Computed values

DFT-r2SCAN predicts that SnRuSe in P21/c has a computed band gap with spin-orbit coupling of 0.00 eV.
DFT-r2SCAN gives KCaF3 in Pnma a shear modulus of 24.2 GPa, a Young's modulus of 62.9 GPa, a Poisson ratio of 0.30, a density of 2.73 g/cm³, a hydrostatic bulk modulus of 52.8 GPa and a universal anisotropy index of 0.29. In experiments on KCaF3 (Pnma), the density is 2.67 g/cm³ (single crystal, laser host, lightly Yb-doped).
r2SCAN+rVV10 predicts that C7H3N2O6Rb in C2/c has a volume of 12 Å³ per atom. Experimentally, C7H3N2O6Rb (C2/c) has a volume of 12.74 Å³/atom (293 K, diffraction).
DFT-r2SCAN predicts that Sr$_{2}$Rh$_{4}$Ga$_{3}$Sn in P$\bar{4}$m2, No. 115 (remark: metallic, and in good metals electrons carry most of the heat) has a bulk over shear modulus of 3.25, a longitudinal sound speed of 4.33 km/s, a transverse sound speed of 2.02 km/s, a mean sound speed of 2.28 km/s, a Debye temperature of 251 K and a minimum lattice thermal conductivity of 0.64 W/(m K).
r2SCAN+rVV10 gives K$_{4}$MgCl$_{6}$ in R$\bar{3}$c, No. 167 a mean Bader basin volume (K) of 20.8 Å³, a mean Bader basin volume (Mg) of 5.5 Å³ and a mean Bader basin volume (Cl) of 33.8 Å³.
r2SCAN+rVV10 shifted to the HSE06 gap gives C$_{5}$H$_{5}$CuIN$_{3}$O$_{2}$ in P2$_{1}$/c, No. 14 a refractive index at 589 nm (at 41° from a) of 1.81, a refractive index at 589 nm (at 38° from c) of 2.25 and a refractive index at 589 nm (along b) of 2.42.
r2SCAN+rVV10 gives KCu2TcCl8 in P-1 a distance to the next valence band of its spin of 0.23 eV.
DFT-r2SCAN predicts that CaAu$_{2}$In$_{2}$ in P2$_{1}$/m, No. 11 has a bulk modulus of 63 GPa.
DFT-r2SCAN predicts that SrNiPtGe$_{2}$ in I$\bar{4}$m2, No. 119 has a states at Fermi level with spin-orbit coupling of 0.59 per eV per atom.
DFT-r2SCAN predicts that Fe$_{2}$Co$_{3}$Si in Cmmm, No. 65 has a magnetisation of 1.86 T and a spin polarisation at Fermi level of -2 %.
r2SCAN+rVV10 gives face-centered cubic argon a mean Bader charge (Ar) of 0.00 e.
DFT-r2SCAN predicts that Nb$_{4}$Zn$_{2}$C in Fd$\bar{3}$m, No. 227 has a volume of 15 Å³ per atom.
DFT-r2SCAN gives CaTaB$_{4}$ in P6/mmm, No. 191 an elastic constant (C11) of 529 GPa, an elastic constant (C12) of 51.9 GPa, an elastic constant (C13) of 67.7 GPa, an elastic constant (C33) of 381 GPa and an elastic constant (C44) of 172 GPa.
DFT-r2SCAN predicts that HfIrGe in P-62m has an absorption of a small sphere in water (400 to 700 nm) of 7.7 μm²/μm³ and an absorption of a small sphere in water (700 to 1350 nm) of 3.6 μm²/μm³.
DFT-r2SCAN predicts that Ba3LuB9O18 in P63/m has an electron mass (in the ab plane) of 0.66 m_e and an electron mass (along c) of 0.40 m_e.
DFT-HSE06 predicts that TlVCl$_{3}$ in P6$_{3}$/mmc, No. 194 has a computed band gap of 3.5 eV.